Crystal & Space group & System & Method & Remark & Result & measured \\
\hline
Sn2TiO4 & P42/mbc & - & ωB97X & - & theoretical widest DOS gap near the Fermi level E_F 6.644 eV; theoretical HOMO-LUMO energy gap ΔE_HL 6.644 eV & optical gap 1.5 eV (roughly, the onset of the photovoltage, at an unstated temperature, by surface photovoltage spectroscopy, on a powder) \\
MgMoO4 & C2/c & F incorporated on the O sublattice (2-fold site), 1 in every 24 substituted & DSH & doubtful & theoretical widest DOS gap near the Fermi level E_F 3.965 eV & undoped MgMoO4 (C2/m): band gap 4.97 eV (single crystal, optical absorption edge) \\
K2SiAs2 & Ibam & Ga incorporated on the Si sublattice, 1 in every 10 substituted & HSE06 & - & theoretical widest DOS gap near the Fermi level E_F 1.693 eV; theoretical HOMO-LUMO energy gap ΔE_HL 0.000 eV & - \\
cassiterite (SnO2) & - & P incorporated on the O sublattice, 6.25% P doping & HSE06 & - & theoretical widest DOS gap near the Fermi level E_F 1.453 eV; theoretical HOMO-LUMO energy gap ΔE_HL 1.453 eV; total spin magnetic moment of the cell 1 Bohr magnetons; largest on-site spin moment 0.529 Bohr magnetons & SnO2 (P42/mnm): band gap 3.6 eV (n-type) \\
Ga2S2Te & I41md & - & HSE12s & - & theoretical widest DOS gap near the Fermi level E_F 3.039 eV; theoretical HOMO-LUMO energy gap ΔE_HL 3.039 eV & - \\
AgP2VS6 & - & two-dimensional structure & r2SCAN+D3(BJ)-ATM & not the ground state & theoretical widest DOS gap near the Fermi level E_F 0.577 eV; theoretical HOMO-LUMO energy gap ΔE_HL 0.577 eV & - \\
lacroixite (NaAlPO4F) & - & neutral antisite Al on the P sublattice, supercell of 48 atoms & DSH & doubtful & theoretical widest DOS gap near the Fermi level E_F 5.390 eV & - \\
Ca4PAsBr2 & P2/m & neutral He interstitial defect, supercell of 32 atoms & GW (G0W0@r2SCAN) & - & theoretical widest DOS gap near the Fermi level E_F 2.872 eV; theoretical HOMO-LUMO energy gap ΔE_HL 2.872 eV & - \\
CdSnP2 chalcopyrite & - & Se incorporated on the P sublattice, 1 in every 16 substituted & r2SCAN+SOC & - & theoretical widest DOS gap near the Fermi level E_F 0.613 eV; theoretical HOMO-LUMO energy gap ΔE_HL 0.000 eV & undoped CdSnP2 (I-42d): band gap 1.2 eV \\
chalcopyrite-type CuPN2 & - & Se incorporated on the N sublattice, 1 in every 20 substituted & HSE06 & - & theoretical widest DOS gap near the Fermi level E_F 1.183 eV; theoretical HOMO-LUMO energy gap ΔE_HL 1.183 eV; total spin magnetic moment of the cell 1 Bohr magnetons; largest on-site spin moment 0.210 Bohr magnetons & - \\
K2RuF2Cl4 & C2/m & - & HSE06 & - & theoretical widest DOS gap near the Fermi level E_F 2.275 eV; theoretical HOMO-LUMO energy gap ΔE_HL 2.275 eV; largest on-site spin moment 1.352 Bohr magnetons & - \\
Zn4SSeTe2 & R3m & Sb incorporated on the Zn sublattice (next to 3 S and 1 Te), 1 in every 16 substituted & HISS & - & theoretical widest DOS gap near the Fermi level E_F 1.004 eV; theoretical HOMO-LUMO energy gap ΔE_HL 1.004 eV; total spin magnetic moment of the cell 1 Bohr magnetons; largest on-site spin moment 0.352 Bohr magnetons & - \\
Pb2Sn4S3Se3 & P3m1 & - & AM05 & doubtful: the k-points may have missed a band edge, or a crossing of bands & theoretical widest DOS gap near the Fermi level E_F 0.204 eV; theoretical HOMO-LUMO energy gap ΔE_HL 0.204 eV & - \\
NaCaYF6 & P3 & - & HSE06 & - & theoretical widest DOS gap near the Fermi level E_F 9.946 eV; theoretical HOMO-LUMO energy gap ΔE_HL 9.946 eV & - \\
RbKSn2Bi2 & P3m1 & - & HISS & - & theoretical widest DOS gap near the Fermi level E_F 0.266 eV; theoretical HOMO-LUMO energy gap ΔE_HL 0.266 eV & - \\
Li2MgCl4 & Cmmm & Sb substituting for Mg, 1 in 4 & HSE06 & - & theoretical widest DOS gap near the Fermi level E_F 2.118 eV; theoretical HOMO-LUMO energy gap ΔE_HL 1.812 eV; total spin magnetic moment of the cell 1 Bohr magnetons; largest on-site spin moment 0.604 Bohr magnetons & - \\
monoclinic Ga2S3 & Cc & As substituting for S (site 1 of 3), 1 in 24 & B3PW91 & doubtful & theoretical widest DOS gap near the Fermi level E_F 1.532 eV & undoped Ga2S3 (Cc): band gap 2.8 eV \\
Sn3Pt2S8Se2 & P3m1 & - & r2SCAN+D3(BJ) & - & theoretical widest DOS gap near the Fermi level E_F 0.641 eV; theoretical HOMO-LUMO energy gap ΔE_HL 0.641 eV & - \\
pseudobrookite-type Al2TiO5 & - & Cr incorporated on the Ti sublattice, 1 in every 6 substituted & r2SCAN & - & theoretical widest DOS gap near the Fermi level E_F 1.330 eV; theoretical HOMO-LUMO energy gap ΔE_HL 1.330 eV & - \\
ordered InSe0.75S0.25 & P3m1 & neutral H interstitial defect, supercell of 32 atoms & HSEsol & - & theoretical widest DOS gap near the Fermi level E_F 0.867 eV; theoretical HOMO-LUMO energy gap ΔE_HL 0.000 eV & - \\
CuIn3P2S2 & P-4m2 & Cl incorporated on the S sublattice, 1 in every 8 substituted & HSE06 & - & theoretical widest DOS gap near the Fermi level E_F 0.999 eV; theoretical HOMO-LUMO energy gap ΔE_HL 0.000 eV & - \\
RbBaBr3 & Pmmn & Sr incorporated on the Rb sublattice, 1 in every 6 substituted & HSE06 & - & theoretical widest DOS gap near the Fermi level E_F 4.275 eV; theoretical HOMO-LUMO energy gap ΔE_HL 0.639 eV; total spin magnetic moment of the cell 1 Bohr magnetons; largest on-site spin moment 0.053 Bohr magnetons & - \\
chalcopyrite CuGaS2 & I-42d & - & DD-RSH-CAM & - & theoretical widest DOS gap near the Fermi level E_F 2.602 eV; theoretical HOMO-LUMO energy gap ΔE_HL 2.602 eV & band gap 2.4 eV (chalcopyrite, 300 K) \\
SrPbTi2O6 & C2/m & neutral Pb vacancy, supercell of 40 atoms & DD-r2SCANH & - & theoretical widest DOS gap near the Fermi level E_F 2.974 eV; theoretical HOMO-LUMO energy gap ΔE_HL 2.974 eV & Pb0.5Sr0.5TiO3 (alloy): optical gap 3.55 eV (film) \\